DFT results

elpasolite K2NaScF6 (Fm-3m) by GGA-PBEsol => volume per atom 15.1 Å³ per atom; vs observed: volume = 15.20 Å³/atom (diffraction)